Computed values

rev-vdW-DF2 gives HP1-silicon(IV) sulfide (uniaxially strained by -3.6% along [001]) a cell volume per atom of 22.4 A^3/atom. Experiment gives unstrained SiS2 (I-42d) a volume of 21.34 Å³/atom (diffraction).
HSE06+D3 gives trigonal Sn₄GeS₄Se₆ (P3m1) (uniaxially strained by +3.6% along [0001]) a calculated band gap Eg of 0.56 eV.